First-principles data

Within r2SCAN, from the Fermi surface, B2 LuIr in Pm-3m is found to have an average plasma frequency of 3.91 eV.

Within HSE06, orthorhombic VLiRb2O4 in Cmc21 is found to have a calculated min. direct gap of 5.69 eV and a calculated energy gap including spin-orbit interaction of 5.63 eV. Measurements on it find a band gap of 3.8 eV (orthorhombic Cmc21, powder, UV-vis-NIR diffuse reflectance).

Sc11Ge10 in I4/mmm was studied in r2SCAN+rVV10, where its mean atomic volume equals 19.1 Å3/atom.

tetragonal CdHgTe2 in I-42d was studied in r2SCAN+rVV10, where its enthalpy of formation equals -0.33 eV atom⁻¹.

Within r2SCAN, monoclinic Ir2CoTe6 in C2/m is found to have a density ρ of 9.44 g/cm^3, an energy relative to competing phases of 12 meV atom⁻¹, a cohesive energy per atom of 3.90 eV atom⁻¹ and a density of states at the Fermi level of 0.26 per eV per atom.

Within r2SCAN, Pd2InO4 in I41/a is found to have a calculated Eg of 0.00 eV.

monoclinic Ti2ScN2 in C2/m was studied in r2SCAN, where its G-modulus equals 115 GPa and its Young's modulus (Y) equals 284 GPa.

Within r2SCAN+rVV10, a neutral Ge vacancy in monoclinic Ge2AsTe4 in C2/m is found to have a change in total cell magnetization due to one vacancy of 0.00 μB.

AgCuInGaTe4 in I-4 was studied in HSE06+D3, where its magnetization M equals 0.00 μ_B/atom.

Within PBEsol, at the ground state's structure, tetragonal CaRb2H4 in I4/mmm is found to have a predicted Ce³⁺ 5d level position below the host CBM of 1.90 eV.

Within r2SCAN, orthorhombic GaIn2N3 in Cmc21 is found to have a G-modulus of 72 GPa and a Young's modulus (Y) of 187 GPa.

Zn3BeO4 in I-42m was studied in r2SCAN, where its bulk modulus B0 equals 166 GPa.